Calculated properties

Crystal, Symmetry, System, Method, Result, lab value
Co1 Cu4 Ti7, Cmm2, in the CoCu4Al7 lattice, r2SCAN meta-GGA, density of states within about 0.4 eV of the Fermi level 1.126 states/eV per atom, -
δ-TaN, Fm-3m, at 7.5 GPa, r2SCAN meta-GGA, lattice constant a 4.367 Å; density 15.55 g/cm³; mean distance to the nearest neighbour 2.183 Å; shortest distance from N to its first shell of neighbours 2.183 Å; longest distance from N to its first shell of neighbours 2.183 Å; change in volume -2.019 %, "TaN (Fm-3m) at ambient pressure: a = 4.33 Å (powder); TaN (δ, fcc, Fm-3m) at ambient pressure: density = 15.6 g/cm³"